First-principles data

Task: estimate the PET-MAD-S 1.6 (machine-learned potential) result for orthorhombic tridymite (SiO2) (C2221) (+1% biaxial strain in the (001) plane).
Answer: energy relative to the unstrained cell 0.490 meV/atom and mean in-plane stress, positive in tension 0.548 GPa

Task: estimate the HSE06 result for a freestanding sheet of tungsten telluride WTe2 (remark: doubtful: this k-mesh is coarse for a metal).
Answer: work function 4.57 eV

Q: What does r2SCAN give for GeS2 (Pa-3)?
A: The density of states within about 0.4 eV of the Fermi level is 0.392 states/eV per atom.

Task: estimate the PBE result for Ga3P2As (Cc) (-1% biaxial strain in the (001) plane).
Answer: mean electron mass 0.07 electron masses

Task: estimate the LDA result for AgCrSeTe (R3m).
Answer: net moment 0.75 μB per atom

Q: What does r2SCAN give for ordered Sn0.5Si0.5O2 (#22) (remark: doubtful: it includes the strain energy of another functional's geometry)?
A: The energy of formation is -2.20 eV per atom.

Q: What does r2SCAN give for Si5C3 (#6) (at 12 gigapascals)?
A: The volume is 10.8 Å³ per atom.

Q: What does PET-OMat-S+D3(BJ) (machine-learned potential) give for the tungsten sulfide WS2 (#194) (+1% (0001) biaxial strain)?
A: The volume is 17.9 Å³ per atom.
Experimentally, unstrained WS2 (P63/mmc) has a volume of 17.68 Å³/atom (diffraction).

Task: estimate the PET-OMat-S+D3(BJ) (machine-learned potential) result for Cd3ZnS3Se (R3m) (+0.8% biaxial strain in the (10-10) plane).
Answer: volume 24.6 Å³ per atom

Task: estimate the rSCAN result for a sheet of BiSb3Se3Te3.
Answer: ionization potential 5.39 eV

Q: What does rigid-ion Morse (force field) give for ordered Ge0.25Si0.75O2 (#5) (at 8 gigapascals) (remark: without LO-TO splitting)?
A: The top optical phonon is 1083 cm⁻¹.

Task: estimate the PBE result for a freestanding sheet of Mo2W2S7Se (strained +2% along both in-plane axes) (remark: doubtful).
Answer: ionization potential 5.54 eV

Task: estimate the PBE result for the lutetium iron silicide LuFeSi2 (#62).
Answer: net moment 0.00 μB per atom

Q: What does PBEsol give for GeSi2 (#164) (-1% (0001) biaxial strain)?
A: The strain normal to the (0001) plane is 0.428 %.

Q: What does PBEsol give for the lanthanum scandium oxide LaScO3 (#156)?
A: The hole mass (harmonic mean over directions) is 1.987 m_e.

Task: estimate the r2SCAN result for a freestanding sheet of WVS2Se2.
Answer: work function 5.62 eV

Q: What does r2SCAN+SOC give for Hf3AlC2 (P63/mmc) (on the lattice of Ti3AlC2)?
A: The density of states within about 0.4 eV of the Fermi level is 0.239 states/eV per atom.

Q: What does PBEsol give for a sheet of HfSeTe?
A: The lowest optical phonon at the zone centre (negative if imaginary) is 90.25 cm⁻¹.

Q: What does r2SCAN give for defect chalcopyrite Al2HgS4 (using the HgGa2S4 cell parameters) (remark: doubtful)?
A: The hole mass (harmonic mean over directions) is 1.594 m_e.

Q: What does PET-OMAD-S (machine-learned potential) give for SnC (P63mc)?
A: The lowest optical phonon at the zone centre (negative if imaginary) is 49.70 cm⁻¹.

Task: estimate the PBEsol result for Ga2AlAs3 (Imm2) (+2% biaxial strain in the (001) plane).
Answer: longest distance from As to its first shell of neighbours 2.476 Å and strain normal to the (001) plane -1.907 %

Task: estimate the WC result for Pb3C2Ge (#156) (at 1 gigapascals).
Answer: density of states within about 0.4 eV of the Fermi level 0.240 states/eV per atom

Q: What does MACE-MPA-0 (machine-learned potential) give for the ruthenium cobalt silicide RuCo2Si6 (#164) (biaxially strained by +2% in the (11-20) plane, cell otherwise fixed)?
A: The energy relative to the unstrained cell is 12.30 meV/atom and the mean in-plane stress, positive in tension is 6.870 GPa.

Task: estimate the PBE+D3(BJ) result for NbTaO2S2 (#8).
Answer: density of states within about 0.2 eV of the Fermi level 0.428 states/eV per atom